Calculated properties

Within PBEsol, Ag$_5$Ga$_3$ (C2/m) is found to have a volume of 16.4 Å^3/atom.

Within HSE06+D3(BJ), C10H4Br2N4S4 (P21/c) (at 2 GPa) is found to have a volume of 13.3 Å^3/atom. Experiment gives C10H4Br2N4S4 (P21/c) at ambient pressure a volume of 15.41 Å³/atom (296 K, diffraction).

Within r²SCAN+D3(BJ), TiPtSe$_2$Te$_2$ (P3m1) is found to have a volume of 24.6 Å^3/atom.

Within vdW-DF-cx, GeSe (P63/mmc) (at 2 GPa) is found to have a volume of 22.5 Å^3/atom. In experiments on GeSe (Pnma) at ambient pressure, the volume is 22.57 Å³/atom (diffraction).

1T-platinum diselenide was studied in LDA, where its volume equals 19.8 Å^3/atom. In the lab, it shows a volume of 20.18 Å³/atom (diffraction).

Within PBEsol, CsScMnI$_6$ (P312) is found to have a volume of 45.0 Å^3/atom.

Nb$_4$MoIr$_3$ (I4/mmm) was studied in r2SCAN, where its volume equals 16.3 Å^3/atom.

C$_3$BrN (P2$_1$/m) (under an applied pressure of 2 GPa) was studied in HSE06+D3, where its volume equals 17.1 Å^3/atom.

KNa$_2$P (R3m) was studied in r2SCAN, where its volume equals 30.2 Å^3/atom.

Within PBEsol, YRhH$_6$ (R$\bar{3}$m) is found to have a volume of 7.9 Å^3/atom.

Mg6Pt2Ag (P-3m1) was studied in SCAN+rVV10, where its volume equals 17.1 Å^3/atom.

Within PET-OMAD-S (machine-learned potential), CdPb$_4$S$_3$Se$_2$ (I4/mmm) is found to have a volume of 25.8 Å^3/atom.

Within MACE-MPA-0 (machine-learned potential), CoCuAl$_6$ (P$\bar{6}$m2) is found to have a volume of 14.6 Å^3/atom.

Within SevenNet-0+D3(BJ) (machine-learned potential), CsNa$_2$TaSe$_3$S (Cm) (remark: doubtful: it relaxed to a cell whose proportions differ from the given one's by over 8%) is found to have a volume of 29.3 Å^3/atom.

Within MS0, UAs$_2$O$_6$ (P$\bar{3}$m1) is found to have a volume of 11.8 Å^3/atom.

Within PET-OMat-S (machine-learned potential), FeCo$_2$Rh (Pnma) is found to have a volume of 11.7 Å^3/atom.

Within r2SCAN, La4In3 (R-3) is found to have a volume of 31.4 Å^3/atom.

CaCuCl$_4$ (I4/mcm) was studied in r2SCAN, where its volume equals 22.9 Å^3/atom.

Within PET-OMAD-S (machine-learned potential), Au$_4$Ge (P4/nbm) is found to have a volume of 18.0 Å^3/atom.

Within PBEsol, HfO6RuSr2 (No. 12) (at 10 GPa) is found to have a volume of 12.1 Å^3/atom.

Within EAM (force field), FeCoNi3 (Imm2) is found to have a volume of 11.1 Å^3/atom.

Within r2SCAN, ytterbium(II) iodide (YbI$_2$) (Pnnm) is found to have a volume of 40.3 Å^3/atom.

Within PBEsol, In$_4$GaN$_5$ (I4/m) is found to have a volume of 12.0 Å^3/atom.

Within PBEsol, Nb$_6$AlSb (Pm$\bar{3}$) is found to have a volume of 17.5 Å^3/atom.

In$_2$Al$_5$P$_3$As$_4$ (R3m) (under an applied pressure of 2 GPa) was studied in r2SCAN, where its volume equals 22.7 Å^3/atom.

Within SevenNet-l3i5 (machine-learned potential), BaBiF$_6$ (R$\bar{3}$m) (under an applied pressure of 8 GPa) is found to have a volume of 15.0 Å^3/atom.

Within optPBE-vdW, Y$_2$Fe$_2$In (Cmmm) ((010) biaxial strain, ε = +1.6%) is found to have a volume of 21.3 Å^3/atom.

potassium ferrate(V) (K$_3$FeO$_4$) (I4/mmm) was studied in HSE06, where its volume equals 17.9 Å^3/atom. In the lab, K3FeO4 (Pnma) shows a volume of 17.15 Å³/atom (diffraction).

magnesium antimonate (MgSb$_2$O$_6$) (P$\bar{3}$1m) was studied in r2SCAN, where its volume equals 11.6 Å^3/atom. As measured, MgSb2O6 (P42/mnm) has a volume of 10.97 Å³/atom (diffraction).

Within r2SCAN, CsNbS3 (Amm2) (remark: doubtful: it relaxed to a cell whose proportions differ from the given one's by over 8%) is found to have a volume of 30.2 Å^3/atom.

YZn$_2$AlGa (Pmm2) was studied in PET-OMat-S (machine-learned potential), where its volume equals 18.5 Å^3/atom.

Within PET-OMat-S (machine-learned potential), ZrIrCo$_4$ (F$\bar{4}$3m) (uniaxial [001] strain of +0.5%) is found to have a volume of 13.0 Å^3/atom.